{"compound": "Cu2SrO4", "space_group": "Cmmm", "method": "hybrid DFT (HSE06)", "theoretical least direct gap [eV]": 2.93, "density [g/cm³]": 4.70, "energy above competing phases [meV/atom]": 5}
{"compound": "LaBN2", "space_group": "R-3c", "system": "neutral V_B", "method": "r²SCAN+rVV10", "change of the net moment by a vacancy [μB]": 1}
{"compound": "Co2GeSe", "space_group": "Pmc21", "system": "(011) surface", "method": "r²SCAN+rVV10", "surface energy [J/m²]": 1.23}
{"compound": "Lu4Zr3O10SCl2", "space_group": "Pm", "method": "r²SCAN+rVV10", "bulk modulus [GPa]": 79}
{"compound": "CoW3B3", "space_group": "Cmcm", "method": "revTPSS", "volume [Å³ per atom]": 10.1, "experimental value": "volume 10.24 Å³/atom (diffraction)"}
{"compound": "Nd2YTaN4", "space_group": "C2/c", "system": "(20-1) surface", "method": "RPBE", "adsorption energy of N by RPBE [eV]": 0.54}
{"compound": "Pa2PbO6", "space_group": "Immm", "method": "DD-r²SCANH with spin-orbit coupling", "theoretical band gap [eV]": 3.08}
{"compound": "CdAg2SiSe2S2", "space_group": "C2", "method": "DFT (r2SCAN)", "density [g/cm³]": 5.03, "energy above competing phases [meV/atom]": 33, "cohesive energy [eV/atom]": 3.30}
{"compound": "Ga3FeBi4O12", "space_group": "R3c", "method": "r²SCAN+U", "volume [Å³ per atom]": 12.2}
{"compound": "Zn14CuTlS16", "space_group": "P3m1", "method": "r²SCANh", "volume [Å³ per atom]": 19.9}
{"compound": "Pt4Pd", "space_group": "R-3m", "method": "DFT (r2SCAN)", "shear modulus [GPa]": 61, "Young's modulus [GPa]": 169}
{"compound": "BiPb3Te4", "space_group": "Pm-3m", "system": "H_i", "method": "r²SCAN+rVV10", "volume that one added H atom takes up [Å³]": 4.0}